Computed values

DFT-PBE gives BaCoCO2 in P4/mmm (on the lattice of SrCoCO2) a density of states within about 0.2 eV of the Fermi level of 0.681 states/eV per atom, a spin polarisation near the Fermi level of -35.41 % and a largest spin moment on one atom of 0.736 μB.
DFT-PBE predicts that TaSiCSn in P3m1 has a formation energy of 0.29 eV/atom.
GW (G0W0@LDA) predicts that CuAu-ordered Ga$_2$PAs (-2% biaxial strain in the (001) plane) has a calculated band gap of 1.50 eV. As measured, unstrained Ga2PAs (alloy, F-43m) has a band gap of 2.0 eV (300 K).
MACE-MPA-0 (machine-learned potential) predicts that TaZr$_2$NbO$_8$ in P$\bar{4}$m2 has a volume of 11.2 Å³/atom.
DFT-PBE gives CoIr$_2$Si$_6$ in P$\bar{3}$m1 (+2% uniaxial strain along [1-100]) a lattice constant a of 4.008 Å, a lattice constant c of 9.757 Å, a density of 7.609 g/cm³, a mean distance to the nearest neighbour of 2.389 Å, a shortest distance from Si to its first shell of neighbours of 2.294 Å and a longest distance from Si to its first shell of neighbours of 2.991 Å.
DFT (LDA) gives MgZnSe$_2$ in R3m a mean electron effective mass of 0.12 m_e.
HSE06@PBE predicts that GeSi$_5$N$_8$ in I$\bar{4}$ (+2.25% biaxial strain in the (100) plane, other dimensions held) has a calculated smallest direct gap of 4.747 eV.
GW (G0W0@PBEsol) predicts that wurtzite beryllium oxide in P6$_3$mc (+1% biaxial strain in the (0001) plane, other dimensions held) has a calculated band gap of 10.10 eV. Measurements on unstrained BeO (P63mc) find a band gap of 10.6 eV.